Simulation summary

compound	space group	system	theory	remark	result	observed
rhombohedral Mg2Pb3S5	R-3m, rhombohedral	-2% uniaxial strain along [1-100]	PBEsol	-	lowest optical phonon at the zone centre (negative if imaginary) 39.01 cm⁻¹	-
monoclinic Sn7C	Cm, monoclinic	-	HSE06	-	formation energy 0.5 eV per atom	-
rhombohedral KBiTe2	R-3m, rhombohedral	-	PET-OMAD-S (machine-learned potential)	-	formation energy -0.6 eV per atom	-
monoclinic HfMoSn2S8	C2/m, monoclinic	at 0.5 GPa	r2SCAN	-	volume 23 Å³ per atom	-
Mg2PbSiP4	I-4	-	HISS	-	volume 23 Å³ per atom	-
MgSnGe2O6	R3	-	LDA	doubtful: it relaxed to a cell whose proportions differ from the given one's by over 8%	computed smallest direct gap 2.082 eV	-
hexagonal RbZnSb	P6_3/mmc, hexagonal	-	HLE17	-	hole mass (harmonic mean over directions) 0.102 m_e	-
rhombohedral HgBiAs	R3m, rhombohedral	-	PBEsol+D3	-	density of states within about 0.2 eV of the Fermi level 0.303 states/eV per atom; mean Fermi velocity 7.803 10⁵ m/s	-
tetragonal MoNi2Ga	P4/mmm, tetragonal	-	PBEsol	-	density of states within about 0.2 eV of the Fermi level 0.847 states/eV per atom; shear modulus (Hill average) 90.48 GPa; Young's modulus (Hill average) 238.4 GPa; elastic constant C11 336.7 GPa; elastic constant C12 142.2 GPa; elastic constant C13 185.3 GPa	-
trigonal In3Al2GaSb6	P31m, trigonal	-	r2SCAN	-	density 5.163 g/cm³; mean distance to the nearest neighbour 2.711 Å; lattice constant a 7.757 Å; lattice constant c 7.399 Å; mean distance from Ga to its 4 nearest neighbours 2.698 Å; mean distance from Al to its 4 nearest neighbours 2.711 Å	-
monoclinic In3GaAs3Sb	Pm, monoclinic	-	SOGGA	-	formation energy -0.1 eV per atom	-
ZrIrSb	F-43m	-	r2SCAN	without LO-TO splitting	highest zone-center phonon 202 cm⁻¹	-
rhombohedral LaCoCu2	R3m, rhombohedral	-	HSE06	-	density of states within about 0.2 eV of the Fermi level 0.598 states/eV per atom; mean Fermi velocity 2.796 10⁵ m/s	-
CaZn3S2Se2	R3m	-	DD-r2SCANH	-	computed band gap 2.8 eV	-
hexagonal TiSe2	P6_3mc, hexagonal	+0.8% biaxial strain in the (0001) plane	OFR2	-	computed band gap 0.0 eV	unstrained TiSe2 (1T, normal state (1x1x1), P-3m1): band gap = 0.08 eV (300 K, ARPES)
Ga2O3	R-3	-	LDA	-	volume 10 Å³ per atom	Ga2O3 (C2/m): volume = 10.44 Å³/atom (273 K, diffraction)
hexagonal perovskite Ba5Ta4O15	-	+0.8% uniaxial strain along [1-100]	PBEsol	without LO-TO splitting	highest zone-center phonon 848 cm⁻¹	-
tetragonal WNbSi2	P4mm, tetragonal	-	MS-B86bl	-	volume 15 Å³ per atom	-
HfV2C2	R-3m	-	AM05	-	volume 11 Å³ per atom	-
tetragonal SiSe2	I-42d, tetragonal	on the lattice of SiS2	r2SCAN	-	mean distance to the nearest neighbour 2.254 Å; mean distance from the Se site to its 2 nearest neighbours 2.254 Å	-
rhombohedral RbSnBr3	R-3c, rhombohedral	-	LDA	-	formation energy -1.6 eV per atom	-
tetragonal CdZnSn2As4	I-4, tetragonal	at 4.5 GPa	r2SCAN0	-	volume 25 Å³ per atom	-
PtPd	P-6m2	-	rev-vdW-DF2	-	formation energy 0.0 eV per atom	-
tetragonal LaNiZnGe2	I-4m2, tetragonal	-	PBEsol	-	density of states within about 0.2 eV of the Fermi level 0.289 states/eV per atom; shear modulus (Hill average) 48.57 GPa; Young's modulus (Hill average) 126.4 GPa; elastic constant C11 186.0 GPa; elastic constant C12 56.55 GPa; elastic constant C13 74.98 GPa	-
GaAl3As4	P3m1	-	GFN1-xTB (tight binding)	without LO-TO splitting	highest zone-center phonon 361 cm⁻¹	-
orthorhombic Ta2O5	Pmmn, orthorhombic	+4.5% biaxial strain in the (001) plane	r2SCAN	-	longest distance from O to its first shell of neighbours 2.312 Å; strain normal to the (001) plane -0.945 %	-
tetragonal CuInSnSe4	I-4, tetragonal	-	DD-RSH-CAM	-	computed smallest direct gap 1.568 eV	-
rhombohedral ordered CdS0.2Se0.8	R3m, rhombohedral	-	BLYP+U	-	hole mass (harmonic mean over directions) 0.129 m_e	-
orthorhombic In2Ga2P3Bi	Cmm2, orthorhombic	-	M06-SX	-	computed band gap 0.3 eV	-
FrCs2TaO4	I-42m	-	MS1	-	volume 27 Å³ per atom	-
RuTaCN	Amm2	-	r2SCAN	-	density 12.16 g/cm³; mean distance to the nearest neighbour 2.102 Å; lattice constant a 2.960 Å; lattice constant b 5.637 Å; lattice constant c 10.09 Å; mean distance from the Ta site to its 6 nearest neighbours 2.207 Å	-
orthorhombic AlBN2	Pmn2_1, orthorhombic	at 4 GPa	LAK	-	volume 8 Å³ per atom	-